* rhombohedral ZnK4P2 (#166), (11-20) face, 14.2 Å thin film: HSE06 hybrid DFT calculated smallest direct gap 1.005 eV
* rhombohedral Ta2AgLiO6 (#146), point defect Sb_Ta (site 1 of 2), 1 of 8 replaced: GGA-PBEsol lattice constant a 5.345 Å, lattice constant c 13.81 Å, mean distance from the doped site to its 6 nearest neighbours 1.997 Å, change in volume per atom -0.194 %
* trigonal InSc2N3 (#164), (10-10) face, 14.0 Å thin film: rev-vdW-DF2 electron affinity 3.76 eV
* L12 FeNi3 (#221), (111) face, 10.2 Å thin film: GGA-PBE mean distance to the nearest neighbour 2.467 Å, distance between the film's outermost nuclei 8.118 Å, shortest distance between two atoms 2.439 Å
* rhombohedral Mg3PbSe2Te2 (#160), point defect Ga_Mg (site 1 of 3), 1 of 12 replaced: GGA-PBE calculated widest gap near the Fermi level 0.234 eV, calculated gap between filled and empty levels 0.000 eV
* AlBN2 (Cm): PBE+D3(BJ) (remark: doubtful: it includes the strain energy of another functional's geometry) formation energy -1.24 eV/atom
* monoclinic HfO2, (010) face, 10.4 Å thin film: GGA-PBE calculated band gap 1.80 eV; vs expt.: bulk HfO2 (P21/c): band gap = 5.9 eV
* LaYO3 (P3m1), (11-20) surface, 3.8 Å film: GGA-PBE surface energy 0.88 J/m2
* Ti4Fe8Sn3C (Pm-3m): DFT-LDA elastic Debye temperature 467.2 K
* In4AlP3As2 (Cm), (010) surface, 4.2 Å film: DFT-LDA ionization energy 5.48 eV
* rocksalt NiH: GGA-PBE lattice constant a 3.720 Å, density 7.701 g/cm³, mean distance to the nearest neighbour 1.860 Å, shortest distance between two atoms 1.860 Å; vs expt.: a = 3.74 Å (powder, 120 K, neutron diffraction)
* rhombohedral TiScN2 (#166): GGA-PBEsol lattice constant a 3.047 Å, lattice constant c 15.05 Å
* Al2BN3, point defect Vac_N^0 in a sheet, 24-site supercell: PW91 net spin moment of the cell 1 μB, largest spin moment on one atom 0.070 μB
* MoGeSi (Cmmm), (010) surface, 8.1 Å film: GGA-PBEsol density of states within about 0.2 eV of the Fermi level 0.435 states/eV per atom
* orthorhombic CoMnP (#62), (010) face, 5.1 Å thin film: GGA-PBEsol calculated band gap 0.00 eV
* monoclinic AlAuC2N4 (#12), point defect Vac_N^0 (site 1 of 2), supercell size: 24 atoms, reference: pure elements: MACE-MPA-0+D3(BJ) (machine-learned potential) formation energy 1.43 eV